Calculated properties

## Pb4SnTe5 (I4/mmm)
revTPSS results
V/N: 33.7 Å3/atom

## Ag2PbP2O7 (P-1), -2% uniaxial strain along [100]
SevenNet-l3i5 (machine-learned potential) results
V/N: 14.8 Å3/atom
expt.: unstrained Ag2PbP2O7 (P-1): volume 14.17 Å³/atom (diffraction)

## Sr₂CaHf₂O₇ (I4mm)
SevenNet-0 (machine-learned potential) results
V/N: 14.7 Å3/atom

## Ga5AsSb4 (I-4)
PBEsol+D3 results
V/N: 27.3 Å3/atom

## HfGeO₄ (Cmmm)
r²SCAN results
V/N: 11.0 Å3/atom
expt.: HfGeO4 (I41/a): volume 10.34 Å³/atom (diffraction)

## WMoSe4 (P-6m2)
optB88-vdW results
V/N: 21.4 Å3/atom

## Pb₂TiRuO₆ (P4/mmm)
PBE results
V/N: 12.6 Å3/atom

## Cd₅Hg₃S₇Se (R3m), +1.5% uniaxial strain along [0001]
Stillinger-Weber (force field) results
V/N: 25.5 Å3/atom

## CdCl₂ (R3̄m)
r2SCAN+rVV10 results
V/N: 24.7 Å3/atom
expt.: volume 24.94 Å³/atom (diffraction)

## AuScBr₄ (C2/m)
PBE+D3(BJ) results
V/N: 29.3 Å3/atom

## Cd₂Hg₂ZnTe₅ (R3m)
r²SCAN results
V/N: 34.0 Å3/atom

## PbSi₄C₇ (P6̄)
PET-OMat-S+D3(BJ) (machine-learned potential) results
V/N: 13.0 Å3/atom

## LuScO₂I₂ (P4mm)
optB88-vdW results
V/N: 22.1 Å3/atom

## NbWO₄ (P2₁/c), at 2 GPa
MACE-MPA-0 (machine-learned potential) results
V/N: 11.3 Å3/atom

## TiTaGe₂Si₂ (F222), -0.8% biaxial strain in the (001) plane
LDA results
V/N: 14.4 Å3/atom

## rock-salt HfC (Fm-3m)
revPBE results
V/N: 12.7 Å3/atom

## Au2I3 (R-3c), at 8 GPa
PBE results
V/N: 27.4 Å3/atom

## Au₂HgGeS₄ (I4̄2m)
PBEsol results
V/N: 22.3 Å3/atom

## Al₂Cu (C2/m), +0.5% biaxial strain in the (001) plane
r²SCAN results
V/N: 14.2 Å3/atom
expt.: unstrained Al2Cu (I4/mcm): volume 14.96 Å³/atom (diffraction)

## ST12 Ge
r²SCAN results
V/N: 21.0 Å3/atom
expt.: volume 20.45 Å³/atom (diffraction)

## sinoite (Si₂N₂O), at 4 GPa
PET-OMAD-S (machine-learned potential) results
V/N: 11.6 Å3/atom
expt.: Si2N2O (Cmc21) at ambient pressure: volume 11.70 Å³/atom (diffraction)

## TaNiAl₂ (I4̄m2), -4.5% uniaxial strain along [001]
EAM (force field) results
remark: doubtful: it relaxed to a cell whose proportions differ from the given one's by over 8%
V/N: 15.2 Å3/atom

## HfNb₂O₆ (C222)
PBE results
V/N: 23.8 Å3/atom

## Cu (Fm3̄m)
PBEsol results
V/N: 11.5 Å3/atom
expt.: volume 11.50 Å³/atom (diffraction)

## SbTe₄ (P4/mcc)
PBEsol results
V/N: 31.1 Å3/atom

## NbW₂Mo₃C₆ (P3m1), +4.5% uniaxial strain along [11-20]
MACE-MPA-0 (machine-learned potential) results
V/N: 10.7 Å3/atom

## V₂IrB₂ (Pnnm)
PBE results
V/N: 10.3 Å3/atom

## TaRu2Ag (Fm-3m), at 5 GPa
MACE-MPA-0 (machine-learned potential) results
V/N: 15.4 Å3/atom

## SnGe₂SiO₈ (P2)
SevenNet-l3i5 (machine-learned potential) results
V/N: 9.8 Å3/atom

## γ-CuI (F-43m)
PBE results
V/N: 28.1 Å3/atom
expt.: volume 27.74 Å³/atom (diffraction)

## K₂Ca₂AsSb (P4mm)
PBEsol results
V/N: 35.2 Å3/atom

## ordered RuGe₀.₂₅Si₀.₇₅ (R3)
PET-OMat-S (machine-learned potential) results
V/N: 13.6 Å3/atom